Simulation summary

ZrO(SeO₃) (space group P2₁2₁2₁) | r2SCAN, of the electrons alone, at long wavelengths | optical anisotropy Δn 0.044 | refractive index (RI) 1.906
Sr₃In₄Ga₂As₆ (space group P2/m) | Meep, on r2SCAN with the gap of HSE06 | polarization extinction ratio (PER) of the wire grid at 365 nm 45.9 dB | wire grid polarizer transmission (365 nm) 59 %
MgPdF₆ (space group R3̄) | r2SCAN | cell volume per atom 12.0 A^3/atom [experiment: volume = 12.06 Å³/atom (diffraction)]
AlS (space group P2/m) | r2SCAN, from the elastic constants | polycrystalline longitudinal sound velocity 4.80 km/s | transverse elastic wave velocity v_t of the polycrystalline material 2.55 km/s | θ_D from the elastic constants C_ij 243 K
LuCuO₂ (space group P6₃/mmc) | r2SCAN | lattice thermal conductivity κ_a at 300 K from r2SCAN BTE calculations 17.83 W m-1 K-1 | κ_lat,b (300 K, BTE, r2SCAN) 17.83 W m-1 K-1 | κ_ph ∥ c (300 K, BTE, r2SCAN) 23.91 W m-1 K-1 | cutoff MFP giving half of the total lattice thermal conductivity at 300 K by the BTE with the r2SCAN meta-GGA 211.2 nm | mean κ_lat at 300 K with no phonon–isotope scattering (r2SCAN phonon BTE) 20.09 W m-1 K-1 | τ_4ph⁻¹/τ_tot⁻¹ for heat-carrying modes (r2SCAN-BTE, T = 300 K) 11.6 %
MgBeSiO₄ (space group Pnma), nonmagnetic calculation | r2SCAN | cell volume per atom 9.9 A^3/atom
NaTaO₃ (space group R3c) | r2SCAN | heat of formation -2.90 eV per atom [experiment: NaTaO3 (orthorhombic perovskite, Pnma): formation enthalpy = -1378 kJ/mol (powder, 298 K, oxide melt solution calorimetry with thermochemical cycle)]
TlGdTi₂O₆ (space group Pmc2₁) | HSE06 | calculated band gap E_g 2.17 eV
PdZnAs (space group F4̄3m) | linear response in r2SCAN | electron-phonon coupling parameter λ_el-ph 1.65
Hf₂IrPtSnBi (space group Pmm2) | r2SCAN | calculated band gap E_g 0.73 eV
K₂Ti₂O₅ (space group C2/m), gap: HSE06, wavelength: 589, thickness: 500 | r2SCAN with independent particles and HSE06's gap, at 589 nm | refractive index n at 589 nm (below the direct band gap) 1.86 | refractive-index anisotropy Δn at 589 nm (when below the direct energy gap) 0.139
Co₂Pt₃O₈ (space group P4₃32) | r2SCAN+U | highest magnetic moment on any atom 2.45 μ_B | μ_0M_s 0.00 T | FM stabilisation energy against the most favourable competing order -8 meV per magnetic atom
Hg5CdS6 (space group C2), (10-1) surface | r2SCAN | surface formation energy 0.25 J/m²
PbDyBi₃Si₃O₁₃ (space group P2₁) | r2SCAN | heat of formation -2.38 eV per atom
Li3Ti4PdPt3In3Sn (space group R3m) | HSE06, on the structure from r2SCAN+rVV10, of the electrons alone, at long wavelengths | optical birefringence from the HSE06 hybrid functional 0.012 | HSE06 refractive index 4.352
LaLuSc2O6 (space group Pmc21) | r2SCAN | r2SCAN high-frequency relative permittivity 4.51
MoO₂Cl₂ (space group Fmm2) | HSE06 | calculated minimum vertical gap between the valence and conduction bands 3.36 eV | calculated fundamental gap including spin–orbit effects 3.26 eV
Bi₃SbS₆ (space group R3̄m), temperature: 900, bands: hse06, carriers: holes, doping: 19 | r2SCAN's bands fitted to HSE06's (with spin-orbit coupling) | band-gap energy of the bands employed, from HSE06 with spin-orbit coupling (SOC) 0.43 eV
PbF2 (space group Fm-3m) | r2SCAN, averaged at 300 K, over all directions | direction-averaged hole mass 4.60 m₀
Cu₂SnO₃ (space group Cm), temperature: 300 | Boltzmann equation in PET-MAD, on a structure that the potential relaxed and DFT didn't | off-diagonal fraction κ_OD/κ_L at 300 K (phonon Boltzmann transport, MLFF) 9.51 % | four-phonon scattering fraction for heat-carrying phonons at 300 K (BTE, MLIP) 16.6 % | phonon mean free path at 50% cumulative lattice thermal conductivity at 300 K (BTE, machine-learning potential) 20.4 nm | lattice thermal conductivity κ_a at 300 K (Boltzmann transport, ML potential) 2.26 W m-1 K-1 | κ_L along b at 300 K (BTE, MLIP) 1.54 W m-1 K-1 | c-axis κ_lat at 300 K from Boltzmann transport with a machine-learned force field 4.01 W m-1 K-1
Sc₃InTe₆ (space group R3) | HSE06 | calculated band gap E_g 0.69 eV
CuBe₂O₃ (space group P4₂/mmc) | r2SCAN+U | G 82 GPa | modulus of elasticity in tension 218 GPa
TlCuO (space group I4̄m2), temperature: 600, bands: hse06, carriers: holes, doping: 19 | perturbation theory (r2SCAN+U) | AMSET input high-frequency relative permittivity 7.4
TlReO₄ (space group I4₁/a) | r2SCAN+rVV10 | D_calc 7.18 g/cm3 | formation energy with respect to competing phases -154 meV per atom | atomization energy per atom 5.28 eV per atom [experiment: TlReO4 (phase not stated): density = 6.89 g/cm³]
(1 0 1) InAl₂Sb₃ surface (space group Cc) | r2SCAN+rVV10 | surface formation energy 0.69 J/m²
Al4Ti3O12 (space group C2/m) | HSE06 | cell volume per atom 10.2 A^3/atom
Gd3Au5O12 (space group P-1) | r2SCAN (remark: the magnetic order is undecided) | FM stabilisation energy against the most favourable competing order -1 meV per magnetic atom
Ti4GeSi3 (space group P21/m), (014) surface | r2SCAN | surface formation energy 1.47 J/m²
Cu4Ni3MoO8 (space group R-3m) | r2SCAN | calculated band gap E_g 0.00 eV
majindeite (Mg₂Mo₃O₈) | r2SCAN | calculated minimum vertical gap between the valence and conduction bands 1.99 eV
LiBaV2Si4O12 (space group C2/m) | r2SCAN+U | bulk modulus B 113 GPa
In₂AlN₃ (space group Cc) | r2SCANh (remark: without LO-TO splitting) | highest-frequency Γ mode without LO–TO splitting 684 cm⁻¹